Computed values

Calculations on SrZnC2O6 (R-3, no. 148) with r2SCAN+D3(BJ)-ATM yield a static dielectric constant of 11.7.
Calculations on Nb8Fe (Fmmm, no. 69) with r²SCAN yield a lattice constant a of 4.575 Å, a lattice constant b of 9.791 Å, a lattice constant c of 13.74 Å, a density of 8.625 g/cm³, a mean distance to the nearest neighbour of 2.740 Å and a shortest distance from Fe to its first shell of neighbours of 2.741 Å.
Calculations on Sc3SbIn2F14 (Imm2, no. 44) with r²SCAN yield a lattice constant a of 6.686 Å, a lattice constant b of 8.307 Å, a lattice constant c of 10.94 Å, a density of 4.113 g/cm³, a mean distance to the nearest neighbour of 2.158 Å and a shortest distance from F to its first shell of neighbours of 1.991 Å.
Calculations on FeCuSi (Cmcm, no. 63) with HSEsol yield a density of states within about 0.4 eV of the Fermi level of 0.245 states/eV per atom and a largest spin moment on one atom of 2.633 μB.
With GW (G0W0 from HSE06), we obtain for S (C2/m, no. 12) (P = 2 GPa) a calculated smallest direct gap of 2.034 eV.
Calculations on Ca3VN3 (Cmcm) with PBEsol yield a density of 3.264 g/cm³, a mean distance to the nearest neighbour of 2.066 Å, a lattice constant a of 8.426 Å, a lattice constant b of 10.26 Å, a lattice constant c of 5.019 Å and a mean distance from the V site to its 3 nearest neighbours of 1.799 Å. In the lab, it shows a = 8.536, b = 10.377, c = 5.064 Å (diffraction, on the paper's own axes).
With PBEsol, we obtain for MnSn2 (I4/mcm, no. 140) (+0.8% uniaxial deformation along [001]) a calculated band gap of 0.00 eV.
With r²SCAN, we obtain for Au3AgIn3Bi2 (C2221) (remark: doubtful: the result may have an error that comes from the set-up or the analysis) a mean distance from the Bi site to its first shell of neighbours of 3.122 Å.
With optB88-vdW, we obtain for Mn3GeSn2 (P6/mmm, no. 191) (FM) a density of states within about 0.4 eV of the Fermi level of 0.706 states/eV per atom, a spin polarisation near the Fermi level of -9.98 % and a largest spin moment on one atom of 2.376 μB.
Calculations on CsRbSn2O3 (R-3m, no. 166) (+3.6% shear, axes [1-100] and [0001]) with HSE06 yield a mean electron effective mass of 0.34 m_e.
Calculations on Mo2CrMn3 (R-3m, no. 166) with r²SCAN yield a volume of 12.3 Å³/atom.
Calculations on Ti2Co2Pd2GaAl (P-4m2, no. 115) with HSE03 yield a net magnetic moment of 0.49 μB/atom.
With r²SCAN, we obtain for La2YBiO4Te2 (Amm2, no. 38) (-1% uniaxial deformation along [010]) a longest distance from O to its first shell of neighbours of 2.384 Å and a mean transverse strain of 0.278 %.
Calculations on BaSr4Ca4 (I4/mmm) with SevenNet-l3i5 (machine-learned potential) yield an elastic constant C44 of 9.77 GPa, a Poisson's ratio (Hill average) of 0.321, a longitudinal speed of sound in a polycrystal of 2.955 km/s, a transverse speed of sound in a polycrystal of 1.518 km/s and an elastic Debye temperature of 137.6 K.
Calculations on CO2-III (under biaxial strain of +2.25% in the (010) plane) with HSE06+D3 (remark: without LO-TO splitting) yield a highest zone-center phonon frequency of 2451 cm-1. As measured, CO2 (alpha-CO2 (cubic), Pa-3) has a highest zone-centre phonon of 2344 cm⁻¹ (film, 65 K, infrared transmission spectroscopy).
With MACE-MPA-0 (machine-learned potential), we obtain for AgHgInTe3 (Cm, no. 8) a formation energy of -0.27 eV/atom.
Calculations on Ba3LiMg4 (P4/mmm, no. 123) with HSE12s yield a calculated band gap of 0.00 eV.
Calculations on Sn2MnTe4 (C2/m, no. 12) (120° spin spiral) with optB86b-vdW yield a net magnetic moment of 0.00 μB/atom.
Calculations on Li2GeO3 (Cc) with rigid-ion Morse (force field) yield a bulk modulus of 66 GPa.
With r²SCAN, we obtain for Ca2Fe2Pb2C (C2/m, no. 12) a density of states within about 0.2 eV of the Fermi level of 0.512 states/eV per atom.
With SevenNet-0 (machine-learned potential), we obtain for CaP2O4 (I4/mmm, no. 139) (remark: without LO-TO splitting) a highest zone-center phonon frequency of 1100 cm-1.
Calculations on Al7P2As3Sb2 (Cm, no. 8) with vdW-DF2 yield a hole mass (harmonic mean over directions) of 0.319 m_e.
With r2SCAN+D3(BJ), we obtain for TaCoTe2 (P21/c, no. 14) (P = 4.5 GPa) a volume of 20.5 Å³/atom. Experimentally, TaCoTe2 (P21/c) at ambient pressure has a volume of 22.21 Å³/atom (298 K, diffraction).
Calculations on HfZr2S5Te (P1, no. 1) (under biaxial strain of +2% in the (001) plane) with optPBE-vdW yield a hole mass (harmonic mean over directions) of 0.858 m_e.
Calculations on YbScRh2Te2 (P-4m2, no. 115) with PET-OMat-S (machine-learned potential) yield a bulk modulus of 106 GPa.
With r²SCAN, we obtain for Hf2Zr5C3N4 (R3m, no. 160) (P = 12 GPa) a volume of 11.8 Å³/atom.
With PBEsol, we obtain for Co2AgSb4 (R-3m, no. 166) a formation energy of -0.05 eV/atom.
With r2SCAN+D3(BJ), we obtain for C14H8O2 (P21/c) (at 1.5 GPa) a volume of 8.7 Å³/atom. In the lab, C14H8O2 (P21/c) at ambient pressure shows a volume of 9.75 Å³/atom (162 K, diffraction).
Calculations on Ag6Sn (R-3m, no. 166) with LAK (remark: doubtful: it includes the strain energy of another functional's geometry) yield a formation energy of 0.12 eV/atom.
With r²SCAN, we obtain for GdY3Al4O12 (Pm, no. 6) a largest spin moment on one atom of 6.921 μB.
Calculations on MgHg2S3 (Cc, no. 9) (uniaxial ε_[010] = +2.4%, ε_⊥ = 0) with PBEsol+D3(BJ) yield a calculated smallest direct gap of 0.736 eV.
With GLLB-SC, we obtain for spinel CdIn2O4 (P = 4 GPa) a calculated band gap of 2.90 eV.